DFT (LDA) gives GaBiO4 (Cmmm) (+4.5% shear strain between [100] and [001]) (remark: without LO-TO splitting) an ω_max(Γ) of 684 cm⁻¹.
DFT-r2SCAN predicts that V10InGa (C2/m) (-2% biaxial strain in the (100) plane) (remark: without LO-TO splitting) has an ω_max(Γ) of 334 cm⁻¹.
DFT-r2SCAN predicts that rhombohedral Zn2Mg3S3Se2 (R3m) (remark: without LO-TO splitting) has an ω_max(Γ) of 390 cm⁻¹.
DFT-HSE06 gives M-yttrium tantalate (C2/c) (under 4.5 GPa pressure) (remark: without LO-TO splitting) an ω_max(Γ) of 843 cm⁻¹. Experimentally, YTaO4 (C2/c) at ambient pressure has a highest zone-centre phonon of 825 cm⁻¹ (powder, Raman at room temperature).
DFT-r2SCAN predicts that tetragonal ZrWCoSi2 (zirconium tungsten cobalt silicide) (I-4m2) (remark: without LO-TO splitting) has an ω_max(Γ) of 511 cm⁻¹.
DFT-PBEsol gives trigonal RbLiSnCl6 (rubidium lithium tin chloride) (P312) (biaxially strained by -1.6% in the (0001) plane) (remark: without LO-TO splitting) an ω_max(Γ) of 324 cm⁻¹.
DFT-HSE06 gives RuAsTe (P21/c) (+1.8% shear strain between [100] and [010]) (remark: without LO-TO splitting) an ω_max(Γ) of 314 cm⁻¹.
DFT-PBEsol gives NbCo4Al (F-43m) (remark: without LO-TO splitting) an ω_max(Γ) of 408 cm⁻¹.
DFT-r2SCAN gives hexagonal NaLuO2 (sodium lutetium oxide) (P63/mmc) (remark: without LO-TO splitting) an ω_max(Γ) of 519 cm⁻¹.
DFT-HSE06 gives cubic TiMnRhGe (titanium manganese rhodium germanide) (F-43m) (biaxially strained by +1.6% in the (001) plane, cell otherwise fixed) (remark: without LO-TO splitting) an ω_max(Γ) of 276 cm⁻¹.
DFT-r2SCAN predicts that cubic Ti3Sn intermetallic (Pm-3m) (ε_[111] = -0.5%, uniaxial) (remark: without LO-TO splitting) has an ω_max(Γ) of 252 cm⁻¹.
SevenNet-l3i5 (machine-learned potential) gives Hf2MnRh (P4/mmm) (-0.8% uniaxial strain along [110]) (remark: without LO-TO splitting) an ω_max(Γ) of 193 cm⁻¹.
DFT-r2SCAN gives trigonal Ga6N3PAs2 (P31m) (remark: without LO-TO splitting) an ω_max(Γ) of 580 cm⁻¹.
DFT-r2SCAN gives tetragonal Zn5S2SeTe2 (I-4m2) (remark: without LO-TO splitting) an ω_max(Γ) of 298 cm⁻¹.
DFT-r2SCAN gives tetragonal Cs2AgCl (cesium silver chloride) (P4/mmm) (remark: without LO-TO splitting) an ω_max(Γ) of 106 cm⁻¹.
DFT-PBEsol predicts that orthorhombic WRuCoNi intermetallic (Pmmm) (biaxially strained by +3% in the (001) plane, cell otherwise fixed) (remark: without LO-TO splitting) has an ω_max(Γ) of 239 cm⁻¹.
PET-MAD-S 1.6 (machine-learned potential) predicts that rock salt cadmium selenide (biaxially strained by +2.4% in the (110) plane) (remark: without LO-TO splitting) has an ω_max(Γ) of 99 cm⁻¹. Measurements on unstrained CdSe (wurtzite, P63mc) find a zone-centre TO phonon of 166 cm⁻¹ (A1 (E parallel to c)).
DFT-PBEsol predicts that ZrCdGa2 (P4/mmm) (remark: without LO-TO splitting) has an ω_max(Γ) of 216 cm⁻¹.
MACE-MPA-0 (machine-learned potential) gives KCd2BO3BrCl (R3) (remark: without LO-TO splitting) an ω_max(Γ) of 1190 cm⁻¹.
DFT-PBEsol gives rhombohedral YSc2InN4 (yttrium scandium indium nitride) (R3m) (remark: without LO-TO splitting) an ω_max(Γ) of 607 cm⁻¹.
DFT-r2SCAN predicts that monoclinic Ca3AsF3 (P21/m) (remark: without LO-TO splitting) has an ω_max(Γ) of 464 cm⁻¹.
MACE-MPA-0 (machine-learned potential) gives cubic V7Ge (vanadium germanide) (Pm-3) (remark: without LO-TO splitting) an ω_max(Γ) of 174 cm⁻¹.
Stillinger-Weber (force field) predicts that monoclinic Zn3HgS2Se2 (Pm) (remark: without LO-TO splitting) has an ω_max(Γ) of 435 cm⁻¹.
DFT-PBEsol gives orthorhombic Al3NPAs (Imm2) (remark: without LO-TO splitting) an ω_max(Γ) of 509 cm⁻¹.
DFT-PBEsol gives tetragonal B7N5P2 (I-4m2) (under 10 GPa pressure) (remark: without LO-TO splitting) an ω_max(Γ) of 1149 cm⁻¹.
rev-vdW-DF2 gives orthorhombic Hf3GeO8 (Pmmm) (remark: without LO-TO splitting) an ω_max(Γ) of 847 cm⁻¹.
DFT-PBEsol predicts that ZrN (P-62m) (-1.2% biaxial strain in the (0001) plane) (remark: without LO-TO splitting) has an ω_max(Γ) of 702 cm⁻¹.
optB88-vdW predicts that trigonal SrMg5P4 (strontium magnesium phosphide) (P-3m1) (remark: without LO-TO splitting) has an ω_max(Γ) of 350 cm⁻¹.
DFT-PBEsol predicts that orthorhombic Mg3V2O8 (magnesium orthovanadate) (Cmce) (biaxially strained by +0.5% in the (001) plane) (remark: without LO-TO splitting) has an ω_max(Γ) of 907 cm⁻¹.
SevenNet-0 (machine-learned potential) gives CrB-type YGe (under +2.4% shear between [010] and [100]) (remark: without LO-TO splitting) an ω_max(Γ) of 155 cm⁻¹.
CHGNet 0.3.0 (machine-learned potential) predicts that FeSi-type RuSi (P213) (+3% uniaxial strain along [001]) (remark: without LO-TO splitting) has an ω_max(Γ) of 206 cm⁻¹.
SG4 gives cubic CdRh2In intermetallic (Fm-3m) (remark: without LO-TO splitting) an ω_max(Γ) of 197 cm⁻¹.